Calculated properties

With PBE, we obtain for orthorhombic NiCoMn2 [No. 47] a cell parameter a of 2.511 angstrom, a unit-cell parameter b of 3.552 angstrom, a c of 5.026 angstrom, a crystallographic density D_x of 8.429 g/cc, an average nearest-neighbour interatomic distance of 2.490 angstrom and a minimum first-shell distance around Ni of 2.511 angstrom.
With PBE+D3(BJ), we obtain for TaWS2Se2 [P3m1] a cell parameter a of 3.290 angstrom, a c of 12.38 angstrom, a crystallographic density D_x of 8.396 g/cc and an average nearest-neighbour interatomic distance of 2.479 angstrom.
Calculations on orthorhombic NiPdGeSi [No. 31] (+0.5% biaxial strain in the (100) plane) with PBE yield a cell parameter a of 3.313 angstrom, a unit-cell parameter b of 5.756 angstrom, a c of 6.076 angstrom, a crystallographic density D_x of 7.620 g/cc, an average nearest-neighbour interatomic distance of 2.410 angstrom and a minimum first-shell distance around Pd of 2.464 angstrom.
Calculations on monoclinic BiYLi2S4 [No. 12] with PBEsol yield a cell parameter a of 12.46 angstrom, a unit-cell parameter b of 3.890 angstrom, a c of 6.787 angstrom, a crystallographic density D_x of 4.517 g/cc, an average nearest-neighbour interatomic distance of 2.703 angstrom and a β (conventional cell) of 100.4 °.
Calculations on wurtzite GaN [P63mc] with PBEsol yield a cell parameter a of 3.181 angstrom, a c of 5.184 angstrom, a crystallographic density D_x of 6.120 g/cc, an average nearest-neighbour interatomic distance of 1.945 angstrom and a closest interatomic contact involving gallium of 1.945 angstrom. As measured, it has a = 3.18, c = 5.17 Å (hexagonal, 300 K) and a density of 6.15 g/cm³ (wurtzite).
Calculations on InGaAl2As3Sb [P21] (at 4.5 GPa) with PBEsol yield a cell parameter a of 5.769 angstrom, a unit-cell parameter b of 5.758 angstrom, a c of 11.53 angstrom, a crystallographic density D_x of 5.075 g/cc, an average nearest-neighbour interatomic distance of 2.452 angstrom and a minimum first-shell distance around Al of 2.404 angstrom.
With r2SCAN, we obtain for monoclinic Ge2BiSb3Te8 [No. 8] (at 2 GPa) a cell parameter a of 26.39 angstrom, a unit-cell parameter b of 4.251 angstrom, a c of 7.398 angstrom, a crystallographic density D_x of 6.995 g/cc, an average nearest-neighbour interatomic distance of 2.922 angstrom and a minimum first-shell distance around Sb of 2.958 angstrom.
Calculations on trigonal InZr2S3 [No. 164] (at 0.5 GPa) with PBE yield a cell parameter a of 3.661 angstrom, a c of 11.20 angstrom, a crystallographic density D_x of 5.029 g/cc and an average nearest-neighbour interatomic distance of 2.710 angstrom.
Calculations on orthorhombic Co4CdNd2Ge4 [No. 63] with PBE yield a cell parameter a of 10.27 angstrom, a unit-cell parameter b of 6.899 angstrom and a c of 10.91 angstrom.
With PBE, we obtain for Rb2PdC2 [P-3m1] (-1.5% biaxial strain in the (0001) plane) a cell parameter a of 5.374 angstrom, a c of 5.304 angstrom, a crystallographic density D_x of 3.773 g/cc, an average nearest-neighbour interatomic distance of 2.172 angstrom, a minimum first-shell distance around C of 1.273 angstrom and a distance from carbon to the furthest atom in its first coordination sphere of 1.273 angstrom. Measurements on unstrained Rb2PdC2 (P-3m1) find a = 5.358, c = 5.289 Å (diffraction).
Calculations on tetragonal TiSiO4 [No. 109] (at 1.5 GPa) with PBE yield a cell parameter a of 6.228 angstrom, a c of 5.747 angstrom, a crystallographic density D_x of 4.170 g/cc, an average nearest-neighbour interatomic distance of 1.800 angstrom, a minimum first-shell distance around O of 1.751 angstrom and a distance from oxygen to the furthest atom in its first coordination sphere of 1.979 angstrom.
Calculations on TmDy2Mn2Si3 [Cmcm] with PBE yield a cell parameter a of 4.138 angstrom, a unit-cell parameter b of 10.70 angstrom and a c of 13.70 angstrom.